Simulation summary

Task: estimate the MS2 result for Cs2KSnOF5 in I4mm (remark: doubtful).
Answer: reciprocal of the direction-averaged inverse hole effective mass 2.863 m0

Q: What does MACE-MPA-0 (machine-learned potential) give for Ni3Co3Ga2 in Pmmm, no. 47?
A: The lowest optical phonon frequency at Γ (imaginary shown as negative) is 114.2 cm^-1.

Q: What does PET-OMAD-S+D3(BJ) (machine-learned potential) give for ordered NaIn0.5Al0.5Se2 in I-4, no. 82 (remark: doubtful: it relaxed to a cell whose proportions differ from the given one's by over 8%)?
A: The formation energy is -0.84 eV atom⁻¹.

Q: What does r²SCAN give for Nb2WVS8 in Cmmm?
A: The crystallographic density Dx is 4.795 g/cm^3, the mean nearest-neighbour distance is 2.388 Å, the lattice parameter a is 8.338 Å, the b is 8.357 Å, the unit-cell parameter c is 6.730 Å and the average distance from the S site to its 3 nearest neighbors is 2.420 Å.

Q: What does optPBE-vdW give for Mn3Pt2Pd5 in P4/mmm, no. 123?
A: The theoretical band gap Eg is 0.00 eV.

When Ag2ZnSiS4 (Pc) at ambient pressure is measured, the optical gap is 3.28 eV (at an unstated temperature, by diffuse reflectance spectroscopy).
Q: What does PBEsol+D3 give for wurtzite-kesterite Ag2ZnSiS4 (pressure: 6 GPa)?
A: The theoretical minimum direct band gap is 2.216 eV.

Q: What does EAM (force field) give for Ta3Pd2 in I4/mmm, no. 139 (under biaxial strain of +1.5% in the (100) plane)?
A: The volume is 17.4 Å3/atom.

Task: estimate the r²SCAN result for W6Ni7 in R-3m, no. 166 (under biaxial strain of +1% in the (0001) plane).
Answer: density of states within about 0.4 eV of the Fermi energy 1.048 states/eV per atom, E_strain 4.389 meV/atom and average in-plane stress (tensile positive) 5.524 GPa

Task: estimate the LDA result for C6H14O5 in C2, no. 5.
Answer: reciprocal of the direction-averaged inverse hole effective mass 2.672 m0

Q: What does LDA give for Nb3CrAl2B2 in P3m1, no. 156?
A: The density of states within about 0.2 eV of the Fermi energy is 0.452 states/eV per atom.

Q: What does HSE06 give for TlSnSbBr6 in P312, no. 149 (under biaxial strain of -3.6% in the (0001) plane)?
A: The strain along the (0001) plane normal is 6.115 %.

Task: estimate the HSE06 result for NaMg5 in P6/mmm, no. 191.
Answer: density of states within about 0.2 eV of the Fermi energy 0.335 states/eV per atom, VRH shear modulus G 19.55 GPa, Young's modulus (Voigt–Reuss–Hill average) 46.94 GPa, single-crystal elastic constant C11 50.27 GPa, single-crystal elastic constant C12 13.29 GPa and single-crystal elastic constant C13 10.00 GPa

Q: What does LDA give for NbPd5Si in P4/mmm?
A: The density of states within about 0.2 eV of the Fermi energy is 0.852 states/eV per atom.

Task: estimate the GGA-PBEsol result for NbMoRuCo in F-43m, no. 216 (uniaxial strain ∥ [111]: +2.4%, transverse dimensions constant).
Answer: net spin moment 0.27 μ_B/atom

Task: estimate the MS-B86bl result for ErTi2Ga4 in I4/mmm, no. 139 (remark: doubtful).
Answer: density of states within about 0.2 eV of the Fermi energy 1.142 states/eV per atom and spin polarization around the Fermi energy -36.57 %

Task: estimate the r²SCAN result for KAuCl4 in P2_1/c, no. 14 (uniaxial strain ∥ [010]: +2.4%, transverse dimensions constant).
Answer: theoretical minimum direct band gap 1.679 eV